DFT results

compound; space group; system; method; remark; result; experiment
InAl3SbAs3; P3m1; -3% biaxial strain in the (10-10) plane; GGA-PBEsol; without LO-TO splitting; highest optical phonon frequency at Γ 383 cm⁻¹; -
tetragonal Ta4NiAl; I422; on the lattice of Zr4NiAl; GGA-PBEsol; -; "DOS within ~0.2 eV of EF 0.990 states/eV per atom; Drude plasma energy ħω_p averaged over directions 2.587 eV; Drude plasma frequency for light polarized in the basal plane 2.298 eV; free-carrier plasma energy in the c direction 3.084 eV; orientationally averaged ρλ figure of merit 16.61 10⁻¹⁶ Ω m²; resistivity–mean free path product in the basal plane 19.82 10⁻¹⁶ Ω m²"; -
cubic In2MnZnF6; Fm-3m; -1% biaxial strain in the (110) plane; r2SCAN+rVV10; -; net magnetization 0.5 Bohr magnetons per atom; -
monoclinic Ca2AgAuP2; C2/m; -; HISS; -; mixing energy relative to CaAuP and CaAgP in the P63/mmc structure 4.238 meV per atom; -
monoclinic NbAl; C2/m; -; PET-OMat-S (machine-learned potential); -; maximum phonon frequency at Γ (simulation cell) 313.9 cm⁻¹; -
Nb3Mo3RuRh; Pmm2; -; r²SCAN; -; volume per atom 16 Å³/atom; -
rhombohedral SrIn2P2; R-3m; -; optB88-vdW; -; volume per atom 27 Å³/atom; SrIn2P2 (P63/mmc): volume = 25.86 Å³/atom (90 K, diffraction)
D022 TaAl3; I4/mmm; -1.5% biaxial strain in the (100) plane, other dimensions held; PET-OMat-S (machine-learned potential); without LO-TO splitting; highest optical phonon frequency at Γ 364 cm⁻¹; -
monoclinic BaCoSO; P2_1/m; -; GGA-PBEsol; -; E_form -1.5 eV/atom; -
cubic CrAl4; Im-3m; -; HISS; doubtful: the gap is so narrow that the bands may be inverted; electron effective mass 0.08 m₀; -
In3Al5P6As2; R3m; on the lattice of In3Al5P6Sb2; r²SCAN; -; calculated VBM–CBM gap 1.2 eV; -
rhombohedral Ca2HgO3; R-3m; -; HSE; -; E_form -2.2 eV/atom; -
tetragonal Sc3MgAg2; P4/mmm; -; PET-MAD-S 1.6 (machine-learned potential); -; "C44 44.48 GPa; Voigt-Reuss-Hill Poisson ratio ν_VRH 0.295; polycrystalline longitudinal sound velocity 4.580 km/s; aggregate shear-wave velocity VS 2.469 km/s; Debye temperature derived from elastic moduli 297.4 K"; -
tetragonal AgCuZnSiSe4; I-4; -; GGA-PBEsol; without LO-TO splitting; highest optical phonon frequency at Γ 375 cm⁻¹; -
YCr2SiP; I4mm; -; MACE-MPA-0 (machine-learned potential); not the ground state; volume per atom 16 Å³/atom; -
hexagonal Ta4Cr3; P6/mmm; +2.4% uniaxial strain along [0001]; r²SCAN; -; avg. transverse strain εT -0.543 %; -
trigonal CuGaSe2; P3m1; -; GGA-PBEsol; "metallic, and in good metals electrons carry most of the heat; the lattice part leaves out scattering by electrons, so may be too high"; "lowest Γ-point phonon frequency excluding acoustic modes (imaginary reported as negative) 43.27 cm⁻¹; isotropic average of the lattice thermal conductivity tensor at 300 K 5.265 W/(m·K); κL (⊥ c, 300 K) 5.819 W/(m·K); c-axis lattice thermal conductivity at 300 K 4.157 W/(m·K); mean κ_lat of the monoisotopic crystal at T = 300 K 5.326 W/(m·K)"; -
orthorhombic Y2Au2Al; Cmmm; -; r²SCAN; -; lowest Γ-point phonon frequency excluding acoustic modes (imaginary reported as negative) 70.06 cm⁻¹; -
tetragonal MgScTa; I4mm; on the lattice of MgScZr; HSE; -; calculated VBM–CBM gap 0.0 eV; -
SrPb5Te6; C2/m; at 1.5 GPa; rVV10; -; calculated minimum direct band gap 0.996 eV; -
monoclinic K2Cu2SeS; C2/m; -; r2SCAN+D4; -; E_form -0.8 eV/atom; -
orthorhombic Hf3CO2; Immm; +1% biaxial strain in the (001) plane; HISS+SOC; -; "DOS within ~0.2 eV of EF 0.218 states/eV per atom; energy relative to the unstrained structure 3.269 meV per atom; mean in-plane normal stress in the tension-positive convention 4.277 GPa"; -
rhombohedral Zr3SeS5; R3; +1% biaxial strain in the (0001) plane, other dimensions held; rVV10; -; "energy relative to the unstrained structure 2.203 meV per atom; mean in-plane normal stress in the tension-positive convention 1.463 GPa"; -
tetragonal CaZrPt2; P4/mmm; -; AM05; -; E_form -0.9 eV/atom; -